DFT results

1. B₂O₃ [#60]: r2SCAN modulus of elasticity in shear 171 GPa, Young's modulus 380 GPa [measured: B2O3 (amorphous): Young's modulus = 17 GPa; B2O3 (amorphous, glass): shear modulus = 6.7 GPa (ultrasonic)]
2. Na3AuO2 [Ibam]: DD-r2SCANH with spin-orbit coupling excess of the smallest direct bandgap over the fundamental bandgap at the DD-r2SCANH level 0.15 eV
3. yttrium hafnium nitride (Y₁₆HfN₁₉) [#99]: r2SCAN V/N 14.8 Å3/atom
4. copper oxide (Cu₂O) [#224], (221)-oriented surface: r2SCAN+U+rVV10 γ_surf 1.15 J/m^2
5. Ta2SiTe2Se2 [P21/c]: HSE06 calculated minimum direct energy gap 0.73 eV, calculated E_gap with SO coupling 0.24 eV
6. Th₅N₄H₈ [#2]: r2SCAN mass density 8.91 g/cm³, energy above the lowest-energy combination of other phases 7 meV per atom, cohesive energy per atom 5.16 eV/atom
7. Cs₂Rb₂PdTe₂Cl₂ [#55], (110)-oriented surface, alternative termination: r2SCAN+rVV10 (remark: may be polar) γ_surf 0.45 J/m^2
8. rubidium potassium vanadium fluoride (Rb₃KV₄F₂₄) [#148]: r2SCAN V/N 14.8 Å3/atom
9. TiFeCo intermetallic [#74]: r2SCAN max. atomic moment 2.56 μB, magnetic polarization J 0.81 T, absolute DOS spin polarization at EF 40 %
10. potassium manganese tungsten oxide (KMnW₂O₈) [#2]: HSE06 calculated electronic band gap 2.97 eV
11. lead cadmium selenide (Pb₄CdSe₅) [#166]: r2SCAN+rVV10 calculated minimum direct energy gap 0.68 eV
12. BaThSiO₅ [#14]: HSE06 calculated electronic band gap 5.85 eV
13. AgAuInGaO₄ [#11]: DD-r2SCANH with spin-orbit coupling excess of the smallest direct bandgap over the fundamental bandgap at the DD-r2SCANH level 0.30 eV
14. GdAl₂₃ZrSi₅O₄₈ [#6], (101̄)-oriented surface: r2SCAN γ_surf 1.19 J/m^2
15. calcium yttrium hafnium selenide (CaY₂HfSe₆) [#12], start: r²SCAN, carriers: electrons: G₀W₀@r2SCAN G₀W₀ conduction-band effective mass in the light-mass direction 0.39 mₑ, maximum eigenvalue of the G0W0 electron effective mass tensor 1.59 mₑ, assured conduction-band density of states effective mass in the G0W0 approximation 0.84 mₑ, G0W0 Fermi surface complexity factor for electrons 1.8, assured Fermi surface complexity factor for electrons from G0W0 1.4
16. nickel platinum silicide (NiPt₃Si₄) [#6], (210)-oriented surface, nonmagnetic calculation: PBEsol γ_surf 1.62 J/m^2
17. sinoite (Si₂ON₂), (100)-oriented surface: PBEsol γ_surf 2.55 J/m^2
18. Zr₅Si₃C [#193], (101̄2)-oriented surface: r2SCAN γ_surf 2.01 J/m^2
19. chalcopyrite MgSiP2 [I-42d]: HSE06 calculated electronic band gap 1.99 eV [measured: band gap = 2.34 eV (chalcopyrite, UV-vis-NIR transmittance)]
20. In₅Ge₄Se₁₄ [#12]: r2SCAN+rVV10 calculated electronic band gap 0.00 eV
21. strontium zinc sulfide (SrZn₄S₅) [#198]: r2SCAN+rVV10 bulk modulus B0 63 GPa
22. Sc3InO2 [Pmmn]: r2SCAN modulus of elasticity in shear 31 GPa, Young's modulus 82 GPa
23. Cu₁₂SbAs₃ [#161]: r2SCAN magnetization M 0.00 μ_B/atom
24. cesium iridium oxide (Cs₂Ir₅O₁₀) [#38]: r2SCAN modulus of elasticity in shear 23 GPa, Young's modulus 62 GPa
25. Te24O49 [P1]: r2SCAN+rVV10 mass density 6.03 g/cm³, energy above the lowest-energy combination of other phases 39 meV per atom, cohesive energy per atom 3.80 eV/atom
26. titanium oxide (Ti₂O₃) [#71]: r2SCAN bulk modulus B0 196 GPa [measured: Ti2O3 (α-Al2O3 type, R-3c): bulk modulus = 206.1 GPa (300 K, isothermal, Hill average of single-crystal constants, ultrasonic pulse)]
27. Li2Mo2O7 [C2/c]: r2SCAN+U+rVV10 bulk modulus B0 31 GPa
28. yttrium zirconium carbide (Y₂Zr₁₁C₁₂) [#147]: r2SCAN modulus of elasticity in shear 145 GPa, Young's modulus 348 GPa
29. manganese titanium nitride (Mn₆Ti₂N₇) [#123]: r2SCAN V/N 9.7 Å3/atom
30. lead tin telluride (PbSn₃Te₄) [#221]: r2SCAN+rVV10 mass density 6.83 g/cm³, energy above the lowest-energy combination of other phases 6 meV per atom, cohesive energy per atom 3.24 eV/atom
31. calcium nickel germanide (CaNiGe₃) [#223], (110)-oriented surface, nonmagnetic calculation: r2SCAN electron work function 3.52 eV
32. zinc beryllium telluride (ZnBeTe₂) [#26]: DD-r2SCANH with spin-orbit coupling calculated electronic band gap 2.47 eV